First-principles data

Task: estimate the evGW@r2SCAN result for tetragonal CuHg2AlS4 (space group I-4).
Answer: calculated E_g (direct) 0.742 eV

Q: What does hybrid DFT (HSE06) give for rhombohedral Rb4CdP2 (space group R-3m)?
A: The cell volume per atom is 41 Å³ per atom.

Q: What does hybrid DFT (HSE06) give for Ag2HfP2 (space group P-3m1)?
A: The ΔH_f is -0.5 eV/atom.

Q: What does WC give for orthorhombic BeZn4SeTe4 (space group Imm2) (-0.75% equibiaxial strain in (001))?
A: The calculated electronic band gap is 1.2 eV.

Q: What does DFT (r2SCAN) give for tetragonal Ir5Ni (space group P4/mmm)?
A: The cell volume per atom is 14 Å³ per atom.

Q: What does DFT-PBEsol give for monoclinic CsRb2Ir3O6 (space group Cm) (remark: without LO-TO splitting)?
A: The ω_max(Γ) is 578 cm⁻¹.

Task: estimate the hybrid DFT (HSE06) result for rhombohedral Bi2SbS (space group R-3m).
Answer: N(E) within ~0.2 eV of E_F 0.515 states/eV per atom and average band velocity magnitude at E_F 9.719 10⁵ m/s

As measured, TeO3 (R-3c) has a volume of 11.35 Å³/atom (diffraction).
Q: What does DFT-PBEsol give for rhombohedral TeO3 (space group R-3c)?
A: The cell volume per atom is 12 Å³ per atom.

Q: What does r2SCAN+D3(BJ) give for monoclinic ordered LiMgIn0.5Ga0.5O3 (space group C2) (remark: doubtful: it includes the strain energy of another functional's geometry)?
A: The ΔH_f is -2.4 eV/atom.

Q: What does LC-ωPBE give for orthorhombic CaSnTi2O6 (space group Amm2)?
A: The calculated electronic band gap is 7.9 eV.

Task: estimate the HISS result for Ba3La (space group Cmmm) (on the lattice of Ba3Sr) (remark: without LO-TO splitting).
Answer: ω_max(Γ) 70 cm⁻¹

Task: estimate the PET-OMat-S (machine-learned potential) result for BaSrMg2SiGe (space group Imm2).
Answer: transverse wave speed c_T in a polycrystalline solid 2.661 km s⁻¹ and Debye temperature (elastic) 288.9 K

Task: estimate the DFT (r2SCAN) result for monoclinic In4Al2AsPSb4 (space group C2).
Answer: effective mass of electrons 0.05 m₀

Q: What does DFT (r2SCAN) give for hexagonal Ca3BPO3 (space group P6_3/mmc)?
A: The calculated electronic band gap is 3.0 eV.

Q: What does GFN1-xTB (tight binding) give for CuPt-ordered InGaP2 (space group R3m) (+1% biaxial strain in the (10-10) plane)?
A: The cell volume per atom is 24 Å³ per atom.

Q: What does SevenNet-l3i5 (machine-learned potential) give for tetragonal LaYO2Te (space group I4mm)?
A: The cell volume per atom is 21 Å³ per atom.